Calculations on HfTa2 (Fd-3m) with PET-MAD-S 1.6 (machine-learned potential) (remark: without LO-TO splitting) yield a highest phonon wavenumber at q = 0 (without LO–TO splitting) of 207 cm⁻¹.
With r²SCAN, we obtain for SnCu3 (P63/mmc) (uniaxial [1-100] strain of -1.5%) (remark: doubtful: the k-mesh, or the interpolation on it, may be too coarse; without LO-TO splitting) a highest phonon wavenumber at q = 0 (without LO–TO splitting) of 224 cm⁻¹.
Calculations on beryllium oxide (F-43m) with PET-MAD-S 1.6 (machine-learned potential) (remark: without LO-TO splitting) yield a highest phonon wavenumber at q = 0 (without LO–TO splitting) of 735 cm⁻¹. When BeO (bromellite, P63mc) is measured, the highest zone-centre phonon is 1097 cm⁻¹ (Raman).
With MACE-MPA-0 (machine-learned potential), we obtain for MnP-type iridium monosilicide (Pnma) (applied [100]–[010] shear of +6.75%) (remark: without LO-TO splitting) a highest phonon wavenumber at q = 0 (without LO–TO splitting) of 445 cm⁻¹.
Calculations on ordered Ge0.25Si0.75 (P-4m2) (-1% (100) biaxial strain) with GGA-PBE (remark: without LO-TO splitting) yield a highest phonon wavenumber at q = 0 (without LO–TO splitting) of 490 cm⁻¹. In the lab, Ge0.25Si0.75 (diamond-type random alloy, Fd-3m) shows a highest zone-centre phonon of 502 cm⁻¹ (film, 300 K, Raman scattering).
With r²SCAN, we obtain for GaZn (P4/mmm) (remark: without LO-TO splitting) a highest phonon wavenumber at q = 0 (without LO–TO splitting) of 120 cm⁻¹.
With GGA-PBE, we obtain for rhombohedral LaAlO3 (R-3c) (remark: without LO-TO splitting) a highest phonon wavenumber at q = 0 (without LO–TO splitting) of 727 cm⁻¹.
With AM05, we obtain for rocksalt barium sulfide (uniaxial [110] strain of +1%) (remark: without LO-TO splitting) a highest phonon wavenumber at q = 0 (without LO–TO splitting) of 153 cm⁻¹. In the lab, unstrained BaS (Fm-3m) shows a highest zone-centre phonon of 150 cm⁻¹ (infrared reflection TO mode).
With GGA-PBE, we obtain for lithium aluminate (P63/mmc) (remark: without LO-TO splitting) a highest phonon wavenumber at q = 0 (without LO–TO splitting) of 948 cm⁻¹.
Calculations on AlScY2O6 (P-6m2) (pressure: 1.5 GPa) with GGA-PBEsol (remark: without LO-TO splitting) yield a highest phonon wavenumber at q = 0 (without LO–TO splitting) of 834 cm⁻¹.
Calculations on ZrLiS2 (R3m) with PET-OMat-S (machine-learned potential) (remark: without LO-TO splitting) yield a highest phonon wavenumber at q = 0 (without LO–TO splitting) of 338 cm⁻¹.
Calculations on wurtzite cadmium selenide (P63mc) (-1.6% (11-20) biaxial strain) with bond-order (force field) (remark: without LO-TO splitting) yield a highest phonon wavenumber at q = 0 (without LO–TO splitting) of 234 cm⁻¹.
With PBE+D3(BJ), we obtain for trigonal selenium (uniaxial [11-20] strain of +2%) (remark: doubtful: it relaxed to a cell whose proportions differ from the given one's by over 8%; without LO-TO splitting) a highest phonon wavenumber at q = 0 (without LO–TO splitting) of 205 cm⁻¹. Measurements on unstrained Se (trigonal, P3121) find a highest zone-centre phonon of 29.5 meV (A1 mode, Raman).
With SevenNet-0 (machine-learned potential), we obtain for PdRbCsIBr5 (Imm2) (remark: without LO-TO splitting) a highest phonon wavenumber at q = 0 (without LO–TO splitting) of 196 cm⁻¹.
Calculations on Zn3Sr2BaO6 (C2) with revPBE (remark: without LO-TO splitting) yield a highest phonon wavenumber at q = 0 (without LO–TO splitting) of 568 cm⁻¹.
Calculations on zincblende gallium phosphide (F-43m) (-3% (001) biaxial strain) with PBEsol+D3(BJ) (remark: without LO-TO splitting) yield a highest phonon wavenumber at q = 0 (without LO–TO splitting) of 395 cm⁻¹. Experiment gives unstrained GaP (F-43m) a highest zone-centre phonon of 366 cm⁻¹ (300 K, infrared reflectivity).
With PET-OMAD-S (machine-learned potential), we obtain for ordered Ta0.5Nb0.5P (Pmm2) (remark: without LO-TO splitting) a highest phonon wavenumber at q = 0 (without LO–TO splitting) of 376 cm⁻¹.
Calculations on zincblende gallium antimonide (F-43m) (+1.5% (110) biaxial strain) with GGA-PBE (remark: without LO-TO splitting) yield a highest phonon wavenumber at q = 0 (without LO–TO splitting) of 207 cm⁻¹. Measurements on unstrained GaSb (zinc blende, F-43m) find a highest zone-centre phonon of 225.6 cm⁻¹ (Raman scattering).
Calculations on rocksalt gallium nitride with DFT-LDA (remark: without LO-TO splitting) yield a highest phonon wavenumber at q = 0 (without LO–TO splitting) of 243 cm⁻¹. In the lab, GaN (F-43m) shows a highest zone-centre phonon of 552 cm⁻¹.
With r²SCAN, we obtain for chalcopyrite magnesium silicon nitride (-3.6% (001) biaxial strain) (remark: without LO-TO splitting) a highest phonon wavenumber at q = 0 (without LO–TO splitting) of 902 cm⁻¹. As measured, unstrained MgSiN2 (wurtzite-derived orthorhombic, Pna21) has a highest zone-centre phonon of 1026 cm⁻¹ (powder, Raman).
Calculations on ordered Sc0.5In0.5N (R-3m) (-0.8% (0001) biaxial strain) with GGA-PBEsol (remark: without LO-TO splitting) yield a highest phonon wavenumber at q = 0 (without LO–TO splitting) of 591 cm⁻¹.
Calculations on a two-dimensional crystal of PtAsF (in-plane uniaxial ε = +0.75%, ⊥ shortest lattice translation) with PET-OMat-S (machine-learned potential) (remark: without LO-TO splitting) yield a highest phonon wavenumber at q = 0 (without LO–TO splitting) of 315 cm⁻¹.
Calculations on ordered Zr0.5Hf0.5N (P-6m2) with GGA-PBE (remark: without LO-TO splitting) yield a highest phonon wavenumber at q = 0 (without LO–TO splitting) of 630 cm⁻¹.
With PET-OMAD-S (machine-learned potential), we obtain for W3Hf2N5 (R-3m) (remark: without LO-TO splitting) a highest phonon wavenumber at q = 0 (without LO–TO splitting) of 567 cm⁻¹.